{"formula": "Al2PAs", "sg": "P3m1", "case": "at 2 GPa", "xc": "PBEsol", "lowest optical phonon at the zone centre (negative if imaginary) [cm⁻¹]": 78.39, "mean lattice thermal conductivity at 300 K [W/(m K)]": 43.48, "lattice thermal conductivity across the c axis at 300 K [W/(m K)]": 47.46, "lattice thermal conductivity along the c axis at 300 K [W/(m K)]": 35.53, "mean lattice thermal conductivity at 300 K with a single isotope of each element [W/(m K)]": 43.48}
{"formula": "AlFe2", "sg": "I4/mcm", "xc": "r2SCAN", "calculated band gap [eV]": 0.0}
{"formula": "Li2BaSe2", "sg": "P-3m1", "case": "on the lattice of Li2BaS2", "xc": "r2SCAN", "mean distance to the nearest neighbour [Å]": 2.587, "mean distance from the Se site to its 4 nearest neighbours [Å]": 2.554}
{"formula": "CuV", "sg": "Pm-3m", "xc": "WC", "density of states within about 0.2 eV of the Fermi level [states/eV per atom]": 1.070, "mean Fermi velocity [10⁵ m/s]": 2.130}
{"formula": "K2NaNbO8", "sg": "I-42m", "xc": "DD-RSH-CAM", "calculated smallest direct gap [eV]": 7.650}
{"formula": "WNbS2Se2", "sg": "R3m", "xc": "MACE-MPA-0 (machine-learned potential)", "remark": "doubtful: it includes the strain energy of another functional's geometry", "formation energy [eV/atom]": -0.8}
{"formula": "BaAgSn", "sg": "C2", "xc": "BLYP", "density of states within about 0.4 eV of the Fermi level [states/eV per atom]": 0.372}
{"formula": "In5GaS8", "sg": "I-4", "case": "at 8 GPa", "xc": "r2SCAN", "volume [Å³/atom]": 19}
{"formula": "Ba2SeH2", "sg": "I4/mmm", "xc": "AM05", "bulk modulus [GPa]": 35}
{"formula": "Zn2CuNb", "sg": "P4/mmm", "xc": "HISS", "remark": "without LO-TO splitting", "highest zone-center phonon [cm-1]": 229}
{"formula": "ZnPt3V2", "sg": "P4/mmm", "xc": "r2SCAN", "density of states within about 0.4 eV of the Fermi level [states/eV per atom]": 0.621}
{"formula": "PdKCsC2", "sg": "P3m1", "xc": "LDA", "formation energy [eV/atom]": 0.1}
{"formula": "InZn3YO6", "sg": "R3m", "case": "on the lattice of ScZn3InO6", "xc": "PBE0", "calculated smallest direct gap [eV]": 2.725}
{"formula": "Ge5STe4", "sg": "C2/m", "xc": "optB88-vdW", "remark": "doubtful", "hole mass (harmonic mean over directions) [m_e]": 0.031}
{"formula": "Lu2Ti2O7", "sg": "C2/m", "case": "+3% uniaxial strain along [001]", "xc": "r2SCAN", "lowest optical phonon at the zone centre (negative if imaginary) [cm⁻¹]": 100.8}
{"formula": "Ti5S2Se6Te2", "sg": "P3m1", "case": "+2% biaxial strain in the (0001) plane", "xc": "HSE06", "density of states within about 0.4 eV of the Fermi level [states/eV per atom]": 0.268}
{"formula": "Ca3GaO", "sg": "Pm-3m", "case": "+0.8% biaxial strain in the (001) plane", "xc": "r2SCAN", "density of states within about 0.2 eV of the Fermi level [states/eV per atom]": 0.651}
{"formula": "ScRhPt2", "sg": "P4/mmm", "xc": "OFR2", "formation energy [eV/atom]": -0.9}
{"formula": "Co2LiNaO4", "sg": "R-3m", "case": "1 + 1 superlattice", "xc": "PBEsol", "remark": "doubtful: two programs disagree under PBEsol", "lattice thermal conductivity along the c axis at 300 K [W/(m K)]": 5.427}
{"formula": "MgSr2O2ClBr", "sg": "I4mm", "xc": "PBEsol", "hole mass (harmonic mean over directions) [m_e]": 1.626, "shear modulus (Hill average) [GPa]": 34.66, "Young's modulus (Hill average) [GPa]": 84.06, "elastic constant C11 [GPa]": 133.1, "elastic constant C12 [GPa]": 60.73}
{"formula": "Mg2Zn3SSe4", "sg": "R3m", "xc": "PET-OMat-S (machine-learned potential)", "shear modulus (Hill average) [GPa]": 21.65, "Young's modulus (Hill average) [GPa]": 57.05, "elastic constant C11 [GPa]": 86.16, "elastic constant C12 [GPa]": 36.34, "elastic constant C13 [GPa]": 31.30, "elastic constant C33 [GPa]": 99.13}
{"formula": "Sc2InN3", "sg": "Cmcm", "xc": "PBEsol", "formation energy [eV/atom]": -1.3}
{"formula": "Ca2GeSe3", "sg": "P-3m1", "xc": "WC", "hole mass (harmonic mean over directions) [m_e]": 0.667}
{"formula": "PtMo2Ti3", "sg": "P4/mmm", "xc": "PET-OMat-S (machine-learned potential)", "shear modulus (Hill average) [GPa]": 30.24, "Young's modulus (Hill average) [GPa]": 85.78, "elastic constant C11 [GPa]": 223.2, "elastic constant C12 [GPa]": 164.5, "elastic constant C13 [GPa]": 135.3, "elastic constant C33 [GPa]": 260.4}
{"formula": "Ti4Bi2O11", "sg": "C2/m", "case": "+1% uniaxial strain along [010]", "xc": "PBEsol", "calculated smallest direct gap [eV]": 2.462}
{"formula": "SnSi3", "sg": "P3m1", "case": "-2% uniaxial strain along [0001]", "xc": "GFN1-xTB (tight binding)", "volume [Å³/atom]": 24}
{"formula": "Pb2CrO4", "sg": "I4/mmm", "case": "on the lattice of Ba2CrO4", "xc": "r2SCAN", "remark": "without LO-TO splitting", "highest zone-center phonon [cm-1]": 480}
{"formula": "ZnCd2Mg2Te5", "sg": "R3m", "xc": "PBEsol", "hole mass (harmonic mean over directions) [m_e]": 0.244, "shear modulus (Hill average) [GPa]": 14.00, "Young's modulus (Hill average) [GPa]": 37.66, "elastic constant C11 [GPa]": 62.53, "elastic constant C12 [GPa]": 30.72}
{"formula": "CuInS2", "sg": "P3m1", "xc": "r2SCAN", "remark": "without LO-TO splitting", "highest zone-center phonon [cm-1]": 339, "experiment": "CuInS2 (I-42d): highest zone-centre phonon 328 cm⁻¹ (infrared spectroscopy)"}
{"formula": "In6Rh", "sg": "P4/mmm", "xc": "PBEsol", "volume [Å³/atom]": 23}
{"formula": "Al2CuZr", "sg": "P4/mmm", "xc": "PBEsol", "lowest optical phonon at the zone centre (negative if imaginary) [cm⁻¹]": 115.2, "resistivity from phonons at 300 K (in the basal plane) [μΩ cm]": 16.73, "resistivity from phonons at 300 K (along c) [μΩ cm]": 11.57, "electron-phonon coupling constant λ": 0.262, "electrons' mean free path at 300 K [nm]": 10.93}
{"formula": "Hf2CSb", "sg": "P63/mmc", "xc": "PBEsol", "bulk modulus [GPa]": 154}